Simulation summary

Calculations on NbRhCoAg (Pmmm) (+3% biaxial strain in the (001) plane) with PET-MAD-S 1.6 (machine-learned potential) yield a strain energy of 19.92 meV per atom and a mean in-plane normal stress in the tension-positive convention of 6.935 GPa.
Calculations on PtNi3 (Cmmm) with PW91 yield a density of states within about 0.2 eV of the Fermi energy of 1.559 states/eV per atom, an average band velocity magnitude at EF of 2.477 10⁵ m/s, a DOS spin polarization near EF of -70.28 % and a largest local spin magnetic moment μ_spin of 0.747 μ_B.
Calculations on La₄N₂Te₃ (Pnnm, orthorhombic) with GGA-PBE yield a lowest ω_opt(Γ) (< 0 if imaginary) of 29.45 cm^-1.
With r²SCAN, we obtain for YLa₅O₉ (Cm, monoclinic) an effective mass of electrons of 1.33 m_0.
Calculations on In (I4/mmm, tetragonal) (at 1 gigapascals) with WC yield a density of states within about 0.2 eV of the Fermi energy of 0.438 states/eV per atom, an average band velocity magnitude at EF of 15.49 10⁵ m/s, a direction-averaged ωp of 10.92 eV, an intraband plasma energy for polarisation parallel to the basal plane of 11.11 eV, an unscreened plasma frequency along c of 10.55 eV and a direction-averaged resistivity scaling figure of merit (ρ0λ) of 6.855 10⁻¹⁶ Ω m². In experiments on In (I4/mmm) at ambient pressure, the plasma energy is 10.9 eV (unrestricted Drude plus two-Lorentz fit).
With DFT-LDA, we obtain for 1T-TaS2 (P-3m1) (+1% uniaxial strain along [1-100], other dimensions held) a lowest ω_opt(Γ) (< 0 if imaginary) of 226.8 cm^-1.
Calculations on ScGaO₃ (R3m, rhombohedral) (same cell size and shape as GaAlO₃) with GGA-PBEsol yield an effective mass of electrons of 0.66 m_0.
With rigid-ion Morse (force field), we obtain for Fe₂MgO₄ (I4₁/amd, tetragonal) ((100)-plane biaxial strain: +0.8%) an average volume per atom of 10.4 Å^3/atom. Experimentally, unstrained Fe2MgO4 (P4122) has a volume of 9.98 Å³/atom (diffraction).
Calculations on beta-GaSe (P6₃/mmc, hexagonal) (biaxially strained by +2.4% in the (0001) plane, cell otherwise fixed) with PBE+D3(BJ) yield an average distance from each atom to its closest neighbor of 2.485 angstrom, a distance from gallium to the closest atom in its first coordination shell of 2.460 angstrom and a longest Ga bond length in the first coordination shell of 2.510 angstrom.
With revPBE, we obtain for TiRh (P-6m2) (on the lattice of TiCo) a density of states within about 0.2 eV of the Fermi energy of 1.078 states/eV per atom and an average band velocity magnitude at EF of 3.092 10⁵ m/s.
Calculations on SnHfSr₂O₆ (P4/mmm, tetragonal) (at 2.5 gigapascals) with GGA-PBE yield a computed minimum direct band gap of 3.349 eV.
Calculations on WPtSe₄ (P2/m, monoclinic) (at 4 gigapascals) with rev-vdW-DF2 yield a density of states within about 0.2 eV of the Fermi energy of 0.548 states/eV per atom.
Calculations on BaCuRuAs2 (I-4m2) (+1.5% biaxial strain in the (001) plane) with GGA-PBE yield a density of states within about 0.2 eV of the Fermi energy of 0.729 states/eV per atom, a strain energy of 2.558 meV per atom and a mean in-plane normal stress in the tension-positive convention of 1.331 GPa.
Calculations on vacancy-ordered double perovskite Cs2WCl6 (Fm-3m) with GGA-PBE yield an average volume per atom of 32.6 Å^3/atom. Experimentally, Cs2WCl6 (Fm-3m) has a volume of 29.87 Å³/atom (293 K, diffraction).
With GGA-PBE, we obtain for InZn₂LiSe₄ (I-42m, tetragonal) (at 0.5 gigapascals) a lattice parameter along the a axis of 5.816 angstrom, a c-axis lattice parameter of 11.73 angstrom, a theoretical density of 4.759 g cm⁻³ and an average distance from each atom to its closest neighbor of 2.507 angstrom.
Calculations on W₃VSi₄ (Pmm2, orthorhombic) with BLYP yield a density of states within about 0.2 eV of the Fermi energy of 0.484 states/eV per atom.